DFT results

Within DFT (PBE), rhombohedral NdAl₃B₄O₁₂ (R32) (remark: 4f levels left out) is found to have a calculated energy gap of 5.3 eV.

CaAlH4(BH4) (P-42m) was studied in r2SCAN meta-GGA, where its calculated energy gap equals 4.9 eV.

Within r2SCAN meta-GGA, cubic ThBiRaFrO₆ (F-43m) is found to have a calculated energy gap of 2.0 eV.

Within r²SCAN+U, monoclinic MoCa₂O₄ (C2/m) is found to have a calculated energy gap of 1.7 eV.

Within r²SCAN+rVV10, tetragonal Tc₂BaSb₂ (I4/mmm) is found to have a calculated energy gap of 0.0 eV.

orthorhombic CoBe₂O₃ (Cmc2₁) was studied in HSE06 hybrid DFT, where its calculated energy gap equals 4.9 eV.

Within r2SCAN meta-GGA, monoclinic WRb₂O₄ (C2/m) is found to have a calculated energy gap of 5.2 eV.

orthorhombic Li₅AsS₄Br₂ (Amm2) was studied in HSE06 hybrid DFT, where its calculated energy gap equals 3.3 eV.

RbKTe2 (P-62m) was studied in HSE06 hybrid DFT, where its calculated energy gap equals 1.2 eV.

Within DD-RSH-CAM, tetragonal MgH₅B (I-4) is found to have a calculated energy gap of 9.1 eV.

Ba2(NO3)(OH)3 (P-62m) was studied in DFT (PBE), where its calculated energy gap equals 2.9 eV.

trigonal Hg₂PbCl₆ (P-31m) was studied in HSE06 hybrid DFT, where its calculated energy gap equals 3.3 eV.

NaBiS2 (C2/c) was studied in HSE06+D3, where its calculated energy gap equals 1.2 eV. Measurements on NaBiS2 (alloy, Fm-3m) find a band gap of 1.4 eV (nanostructure, optical absorption).

Within r²SCAN+U, Fr2Rb2V3F10 (I4/mmm) is found to have a calculated energy gap of 2.5 eV.

Within GW (G₀W₀@r²SCAN), Cs2LiYBi2 (P-4m2) (start: r²SCAN) is found to have a calculated energy gap of 2.2 eV.

tetragonal CuKS (P4/nmm) was studied in HSE06 hybrid DFT, where its calculated energy gap equals 1.8 eV.

Cs2CuBeF6 (P-1) was studied in r2SCAN meta-GGA, where its calculated energy gap equals 1.2 eV.

monoclinic Mn₄MgNa₂Cl₁₃ (C2/m) was studied in r²SCAN+U, where its calculated energy gap equals 0.1 eV.

Within HSE06 hybrid DFT, Ba2MgPuO6 (Fm-3m) is found to have a calculated energy gap of 2.7 eV.

orthorhombic Al₂PbS₄ (Cccm) was studied in r²SCAN+rVV10, where its calculated energy gap equals 3.0 eV.

alpha-FeNaO₂ was studied in r²SCANh, where its calculated energy gap equals 2.2 eV.

Within HSE06 hybrid DFT, Ba2ThGeO6 (Fm-3m) is found to have a calculated energy gap of 6.0 eV.

Within r2SCAN meta-GGA, orthorhombic VBa₂O₃N (Pnma) is found to have a calculated energy gap of 3.4 eV.

hexagonal MoI₃ (P6₃/mcm) was studied in r²SCAN+U+rVV10, where its calculated energy gap equals 2.1 eV.

cubic SBr₄ (I-43m) was studied in HSE06 hybrid DFT, where its calculated energy gap equals 2.5 eV.

Within HSE06 hybrid DFT, β′-NiLiPO₄ is found to have a calculated energy gap of 5.0 eV. As measured, NiLiPO4 (Pnma) has an optical gap of 5.1 eV (powder, main absorption edge in diffuse reflectance).

Within r2SCAN meta-GGA, tetragonal IrAuBa₂O₆ (I4/m) is found to have a calculated energy gap of 0.6 eV.

Within HSE06 hybrid DFT, monoclinic Mn₂O₅P (C2/c) is found to have a calculated energy gap of 2.2 eV.

Within DFT (PBE), hexagonal SrTeO₃ (P6₃mc) is found to have a calculated energy gap of 4.2 eV.

Within r²SCANh, Ba3ZnTa2O9 (Immm) is found to have a calculated energy gap of 4.2 eV.

Within r²SCAN+U, orthorhombic VKCl₃ (Pnma) is found to have a calculated energy gap of 3.4 eV.

orthorhombic MgBaCl₄ (Pnna) was studied in r²SCAN+rVV10, where its calculated energy gap equals 6.0 eV.